Crystal, Symmetry, Case, Method, Remark, Enthalpy of formation [eV/atom], experimental value
Mn2P2As3Cl3, P31m, "sheet, 1 layer", rev-vdW-DF2, -, -0.20, -
LaY, P63/mmc, -, PBE, -, 0.04, -
tantalum niobium carbide (TaNbC2), "P-6m2, no. 187", -, PBEsol, -, -0.23, -
BiSb3Sn4O14, R-3m, -, SevenNet-0 (machine-learned potential), -, -1.44, -
titanium platinum selenide (TiPtSe4), "P-3m1, no. 164", -, optB88-vdW, -, -0.77, -
gallium scandium aluminum oxide (GaSc2AlO6), "R3, no. 146", -, LDA, doubtful: it includes the strain energy of another functional's geometry, -3.40, -
CdTiBr6, -, sheet, PBEsol, -, -1.19, -
Pt2SSe3, "P2/m, no. 10", -, PBE+D3(BJ), -, -0.39, -
AgBiPCl, R3m, -, r2SCAN+D3(BJ), -, -0.29, -
Mo4W2C3Si3, "P321, no. 150", -, PBE, doubtful: it includes the strain energy of another functional's geometry, -0.08, -
orthorhombic platinum silicide, -, -, optB88-vdW, doubtful: it includes the strain energy of another functional's geometry, -0.55, formation enthalpy = -120 kJ/mol (298.15 K)
YNbO4 (yttrium niobate), "P2_1, no. 4", -, PBE, -, -3.11, -
zinc-blende gallium(III) arsenide, -, -, PET-OMAD-S (machine-learned potential), -, -0.31, formation enthalpy = -71 kJ/mol (298 K)
potassium sodium aluminum arsenide (K2NaAlAs2), "Ibam, no. 72", -, PET-OMat-S (machine-learned potential), -, -0.57, -
Sn2SiGeO8, "Immm, no. 71", -, PBE, -, -1.63, -
NbC (niobium monocarbide), "P6_3/mmc, no. 194", -, PBEsol, doubtful: it includes the strain energy of another functional's geometry, -0.44, "NbC (B1, Fm-3m): formation enthalpy = -33.7 kcal/mol (298 K)"
SnSiO4, P21, -, MACE-MPA-0+D3(BJ) (machine-learned potential), -, -2.27, -
scandium tantalum boride (ScTaB2), "Pmn2_1, no. 31", -, PBEsol, -, -0.68, -
strontium tantalum niobium carbide (SrTaNb2C6), "Cm, no. 8", -, PBEsol, doubtful: it includes the strain energy of another functional's geometry, 0.14, -
Sn5GeSi2, "Cm, no. 8", -, vdW-DF-C09, -, 0.10, -
InGa5P3Sb2As, Pm, -, MS2, doubtful: it includes the strain energy of another functional's geometry, -0.25, -
Al2In4P2As3Sb, "P1, no. 1", -, r2SCAN+D4, -, -0.41, -
pyrite-type platinum dibismuthide, -, -, PBEsol, -, -0.23, -
TiWGe2Si2, F222, -, PET-OMat-S (machine-learned potential), -, -0.27, -
ScTaN2O, Cmmm, -, revPBE, doubtful: it includes the strain energy of another functional's geometry, -1.76, -
Hf3Rh3SiGe2, "P-6, no. 174", -, r2SCAN, -, -0.99, -
hafnium titanium niobium nitride (HfTi3NbN5), "Imm2, no. 44", -, PBEsol, -, -1.80, -
aluminum gallium telluride (Al3GaTe4), "I422, no. 97", -, PBEsol, -, -0.21, -
Ge4Se3S, -, two-dimensional crystal, PBE, -, -0.21, -
cadmium aluminum chromium sulfide (CdAlCrS4), "Imma, no. 74", -, PBE, -, -0.85, -
sodium lithium silver chloride (NaLiAg8Cl10), "P-1, no. 2", -, PBE+D4, -, -0.79, -
rubidium palladium silver fluoride (Rb2PdAgF6), "I4/mmm, no. 139", -, PBEsol, -, -1.88, -